First-principles data

| Compound | Symmetry | System | Method | Remark | Atomic volume [Å^3/atom] | experiment |
|---|---|---|---|---|---|---|
| trigonal TiMo2S8 | #164 | at a pressure of 1 GPa | rev-vdW-DF2 | - | 22.5 | - |
| tetragonal zinc sulphide (ZnS) | #87 | - | r2SCAN | - | 23.3 | ZnS (8-layer polytype, P63mc): volume = 19.71 Å³/atom (diffraction) |
| rhombohedral ordered In0.5Al0.5Sb | #160 | biaxially strained by -1% in the (0001) plane | rev-vdW-DF2 | - | 32.8 | - |
| orthorhombic SrPbPCl | #25 | - | rVV10 | - | 38.8 | - |
| Al3B4N7 | R3m | -0.5% uniaxial strain along [11-20] | PET-MAD-S 1.6 (machine-learned potential) | - | 7.8 | - |
| orthorhombic lead scandium tantalate (Pb2ScTaO6) | #25 | - | SCAN+rVV10 | - | 13.6 | - |
| TaCr2Co5 | Cmmm | - | PBEsol | - | 11.2 | - |
| trigonal Pt2NiAgAl6 | #156 | - | r2SCAN | - | 15.7 | - |
| hexagonal MoTaS4 | #187 | -1% axial strain in the [0001] direction | r²SCAN+rVV10 | - | 18.7 | - |
| Cu4Zn2SnGeSe8 | C2 | at 0.5 GPa | HSE06 | doubtful: the cell may not be fully relaxed | 22.6 | - |
| tetragonal ZrCoGe2 | #129 | - | SevenNet-0 (machine-learned potential) | - | 16.0 | - |
| monoclinic CoPt2PdSi4 | #6 | - | PET-OMat-S (machine-learned potential) | - | 14.3 | - |
| triclinic C14H8CuN6O2 | #2 | at a pressure of 3 GPa | rVV10 | - | 9.1 | C14H8CuN6O2 (P-1) at ambient pressure: volume = 10.46 Å³/atom (100 K, diffraction) |
| BaLaFeSnO6 | Pc | no spin | r2SCAN | - | 12.6 | - |
| tetragonal TiCu2Al | #123 | - | HSE06 | - | 13.8 | TiCu2Al (Fm-3m): volume = 13.66 Å³/atom (diffraction) |
| tetragonal Sr2RhNiSi2 | #115 | - | PBEsol | - | 22.6 | - |